Computed values

We ran rVV10 on C6H14O5 [C2] (at 3 GPa) and found that its computed band gap E<sub>g</sub> is 5.71 eV. We ran HSE06 on Li2MgSnTe4 [I-4] and found that its computed band gap E<sub>g</sub> is 2.04 eV. We ran optB88-vdW on Pb<sub>2</sub>Hg<sub>3</sub>SnS<sub>6</sub> [P3m1] and found that its computed band gap E<sub>g</sub> is 0.00 eV. When B1 burnt lime is calculated with TM, the computed band gap E<sub>g</sub> is 3.60 eV. As measured, it has a band gap of 7.0 eV.